* monoclinic Fe3 S4 (C2/m, No. 12): DFT-PBEsol average distance from the S site to the atoms in its nearest-neighbour shell 2.255 angstrom
* orthorhombic Ag1 Ni3 (Pmm2, No. 25): DFT-PBEsol magnetization M 0.4 μB per atom
* monoclinic As1 Sc3 Te5 Y3 (Cm, No. 8): hybrid DFT (HSE06) mean atomic volume 27 Å3/atom
* orthorhombic Cd1 K1 S4 Si1 Tl1 (I222, No. 23): hybrid DFT (HSE06) mean atomic volume 25 Å3/atom
* MgZnCu2N (P4/mmm): DFT-PBEsol ΔH_f 0.3 eV atom⁻¹
* rhombohedral Co2 Fe2 Mn3 (R3m, No. 160), +1% biaxial strain parallel to (0001), zero out-of-plane strain: MEAM (force field) total energy per atom referenced to zero strain 2.699 meV/atom, direction-averaged in-plane stress σ_ip (positive for tension) 3.595 GPa
* tetragonal Pt4 Sc5 Sn1 (P4/mmm, No. 123): vdW-DF density of states N(E) averaged over approximately E_F ± 0.2 eV 0.669 states/eV per atom
* I2 Pb1, ultrathin sheet, in-plane strain: +0.5%, biaxial: HSE06@PBE electron affinity (EA) 3.7 eV
* Hg3Mg3SSe5 (P3m1): HSEsol computed band gap 0.7 eV
* Nb, shear strain of +3.6% between the [110] and [001] directions: LDA+SOC density of states N(E) averaged over approximately E_F ± 0.2 eV 1.579 states/eV per atom, average electron speed at the Fermi level 5.400 10⁵ m/s
* tetragonal Co4 Fe1 Sn1 Zn2 (P4/mmm, No. 123): DFT (LDA) c13 191.0 GPa, c33 243.0 GPa, c44 138.4 GPa, largest atomic spin magnetic moment 2.661 μB, magneto-crystalline anisotropy energy per atom (positive values indicate an easy axis) -0.022 meV/atom, K_MCA (> 0 for an easy axis) -0.305 MJ/m³
* rhombohedral Al4 C5 Hf1 (R-3m, No. 166): SevenNet-l3i5 (machine-learned potential) isotropic shear modulus μ (Hill approximation) 77.67 GPa, Young's modulus (Voigt–Reuss–Hill average) 204.1 GPa, c11 279.5 GPa, c12 90.01 GPa, c13 157.1 GPa, c33 293.9 GPa
* AgIn2PSe2 (I-4m2): r2SCAN+rVV10 computed band gap 0.3 eV
* RhPb2 (Fddd), on the lattice of RhIn2: DFT (r2SCAN) density of states N(E) averaged over approximately E_F ± 0.4 eV 0.488 states/eV per atom
* tetragonal Gd2 O3 (P-4m2, No. 115): SevenNet-l3i5 (machine-learned potential) mean atomic volume 17 Å3/atom; vs lab value: Gd2 O3 (Ia-3): volume 15.70 Å³/atom (diffraction)
* Al3Ga3S6TeSe2 (Cm), +3% biaxial strain in the (001) plane: DFT (LDA) electron band mass 0.23 m_0
* hexagonal Mo1 N1 (P63/mmc, No. 194), -1% (11-20) biaxial strain: DFT (r2SCAN) cell length a 2.830 angstrom, length of lattice vector c 11.28 angstrom, calculated density 9.260 g cm⁻³, average nearest-neighbor distance 2.140 angstrom, shortest bond length from Mo to its first coordination sphere 2.122 angstrom, longest center-to-vertex distance in the Mo coordination polyhedron 2.199 angstrom; vs lab value: unstrained Mo1 N1 (hexagonal): density 9.2 g/cm³ (298 K)
* orthorhombic Se7 Ta1 Y3 (Cmcm, No. 63): DFT (r2SCAN) ΔH_f -1.6 eV atom⁻¹
* rhombohedral C1 Sn1 (R3m, No. 160): hybrid DFT (HSE06) computed minimum direct band gap 1.699 eV
* tetragonal ordered Hf0.5Zr0.5PtPd2 (P4/mmm, No. 123): MACE-MPA-0 (machine-learned potential) softest optical mode frequency at q = 0 (negative if unstable) 97.92 cm-1
* tetragonal Cu1 Hf2 Sb3 (P-4m2, No. 115): MACE-MPA-0 (machine-learned potential) ΔH_f -0.4 eV atom⁻¹
* tetragonal Ge1 Lu2 Te1 (I-42d, No. 122), keeping the In2GeTe lattice: hybrid DFT (HSE06) computed band gap 0.8 eV
* orthorhombic Al1 Hf2 Zn1 (Amm2, No. 38): hybrid DFT (HSE06) (remark: doubtful: it includes the strain energy of another functional's geometry) ΔH_f -0.3 eV atom⁻¹
* tetragonal Li10 O9 Zn4 (P42/nmc, No. 137), +1.5% (001) biaxial strain: DD-RSH-CAM computed minimum direct band gap 6.061 eV